First-principles data

Crystal, Symmetry, Case, experimental value, Method, Remark, Mean atomic volume [A^3/atom]
WMoN₂, Imm2, -1% uniaxial strain along [100], -, r2SCAN, -, 10.0
CuNi₃Zn₄, I4/mmm, +0.8% biaxial strain in the (001) plane, -, PET-OMat-S (machine-learned potential), -, 12.3
Ni₆SbS₂, I4mm, -, -, optB88-vdW, -, 13.6
TiTaCo₆, P4/mmm, +3.6% uniaxial strain along [100], -, SevenNet-l3i5 (machine-learned potential), -, 12.0
tungsten disulfide, Fd-3m, -, WS2 (R3m): volume = 17.74 Å³/atom (diffraction), SevenNet-0 (machine-learned potential), -, 17.5
RhRu₂Al₃, P-3m1, -, -, RPBE, -, 13.7
delafossite CuInO2, R-3m, -3% uniaxial strain along [0001], unstrained CuInO2 (R-3m): volume = 13.60 Å³/atom (diffraction), LDA, -, 13.1
Ni₂AuSn, Pm-3m, -, -, MACE-MPA-0 (machine-learned potential), -, 14.9
ruthenium, -, at 2 GPa, Ru (P63/mmc) at ambient pressure: volume = 13.55 Å³/atom (diffraction), PBEsol, -, 13.2
rhodium metal, -, -, volume = 13.75 Å³/atom (diffraction), PBE, -, 14.0
ZnSnO₂, P2₁/m, -, -, PBEsol, -, 14.9
Sn₂Si₂CGe₃, Amm2, +1.5% uniaxial strain along [010], -, SevenNet-l3i5 (machine-learned potential), doubtful: it relaxed to a cell whose proportions differ from the given one's by over 8%, 22.1
Sn₄Si₄C₅Ge₃, P3m1, +1.2% biaxial strain in the (0001) plane, -, rev-vdW-DF2, -, 17.7
MgZn₅Se₆, P3m1, -, -, LDA, -, 22.3
Al3NSb2, P3m1, -, -, PBE, -, 23.0
Mo₂SiGe₃, Pm, at 5 GPa, -, r2SCAN, -, 14.9
Co4Ni3Cu, Pmmm, -3% uniaxial strain along [010], -, EAM (force field), -, 11.1
cubic double perovskite BYNO, -, -4.5% uniaxial strain along [111], unstrained Ba2YNbO6 (Fm-3m): volume = 14.99 Å³/atom (diffraction), MACE-MPA-0 (machine-learned potential), -, 15.4
RuPt₂Ni, P4/mmm, -1.2% uniaxial strain along [110], -, PBE, -, 14.0
Heusler Ru₂FeSn, -, -1.2% biaxial strain in the (001) plane, unstrained Ru2FeSn (Fm-3m): volume = 14.91 Å³/atom (diffraction), SevenNet-l3i5 (machine-learned potential), -, 14.7
D022-TiGa₃, I4/mmm, -, volume = 15.75 Å³/atom (diffraction), PBEsol, -, 15.4
LiNbS2, P-6m2, -1% biaxial strain in the (0001) plane, unstrained LiNbS2 (P63/mmc): volume = 15.49 Å³/atom (diffraction), PBEsol, -, 15.4
W2MoSe9, Cmmm, -, -, PET-MAD-S 1.6 (machine-learned potential), -, 31.5
CrB-type nickel monoboride, -, -, volume = 8.02 Å³/atom (diffraction), PET-OMat-S (machine-learned potential), -, 8.0
MnFePt, P3m1, -, -, LDA, -, 11.8
Ta3WVC5, Imm2, +1% biaxial strain in the (001) plane, -, MACE-MPA-0 (machine-learned potential), -, 10.8
PbSnSTe, Pmm2, -, -, r2SCAN, -, 31.4
W2MoGeSi5, Cm, +2% biaxial strain in the (001) plane, -, PBEsol, -, 14.1
YSc2AlN4, Cm, Cm order with 46% unlike pairs, -, PET-OMAD-S (machine-learned potential), -, 11.4
In2PBi, R3m, -, -, PET-OMAD-S (machine-learned potential), -, 31.1
wurtzite CdSe, P63mc, -, volume = 28.05 Å³/atom (diffraction), PBE, -, 30.1
HgPSe₃, C2/m, +2% biaxial strain in the (001) plane, unstrained HgPSe3 (C2/c): volume = 25.06 Å³/atom (diffraction), PET-MAD-S 1.6+D3(BJ) (machine-learned potential), -, 26.0